Calculated properties

formula	symmetry	case	method	remark	result	expt.
ordered SnS1.5Se0.5	P3m1	(0001)-plane biaxial strain: -3.6%	r2SCAN+D3(BJ)	-	hole effective mass (harmonic mean over directions) 0.471 m₀; total energy per atom referenced to zero strain 33.49 meV/atom; mean in-plane stress (negative in compression) -6.637 GPa	-
MgZn2Se3	Imm2	under uniaxial strain of +3% in the [001] direction	GLLB-SC	-	calculated band gap 2.97 eV	-
wurtzite boron nitride	-	under uniaxial strain of +1.5% in the [0001] direction	MACE-MPA-0 (machine-learned potential)	-	volume per atom 5.9 A^3/atom	unstrained BN (F-43m): volume 5.91 Å³/atom (diffraction)
4H-ZnS	P63mc	started as P63mc (form 2)	r2SCAN	doubtful: it includes the strain energy of another functional's geometry	relative energy E_rel vs. the P63mc (form 1) polymorph 0.37 meV/atom	-
ZrReS2Se2	P-6m2	-	PBEsol	-	density of electronic states g(E) within roughly 0.2 eV on either side of the Fermi level 0.495 states/eV per atom	-
L11 NiCu	-	(0001)-plane biaxial strain: -1.2%	PBEsol	-	volume per atom 10.7 A^3/atom	-
lacunar spinel V4GaSe8	F-43m	-	r2SCAN	-	theoretical density 5.657 g/cm³; mean nearest-neighbour (NN) spacing 2.423 Å; lattice parameter along the a axis 10.21 Å; avg. 1NN shell distance (Se site) 2.537 Å	a = 10.141 Å (cubic lacunar spinel, powder, 300 K, x-ray diffraction)
Ca3MgO4	P4/mmm	-	PBEsol	without LO-TO splitting	highest Γ-point phonon frequency 591 cm^-1	-
Sc2YN3	Immm	on the lattice of Sc2InN3	HSE06	-	calculated band gap 0.87 eV	-
Cd2ZnF6	Immm	at 3 GPa	LDA	doubtful	hole effective mass (harmonic mean over directions) 3.376 m₀	-
Li2TaNbO6	P4/m	-	HSE06@PBE	-	calculated band gap 3.92 eV	-
YLuGa2O6	I-42m	at 7.5 GPa	PBE	-	calculated band gap 3.67 eV	-
ordered Ta0.5Nb0.5N	P-6m2	(0001)-plane biaxial strain: -2%	PBE	-	volume per atom 10.4 A^3/atom	-
Ti3SnO8	Immm	-	PBEsol	-	mean high-frequency relative permittivity 6.818; static refractive index n(0) averaged over directions 2.611	-
NaLiTi4O8	F-43m	-	PBE	-	net magnetization 0.02 μB/atom	-
Li2CdZnF6	R3	(11-20)-plane biaxial strain: -0.5%	vdW-DF2	doubtful	hole effective mass (harmonic mean over directions) 4.073 m₀	-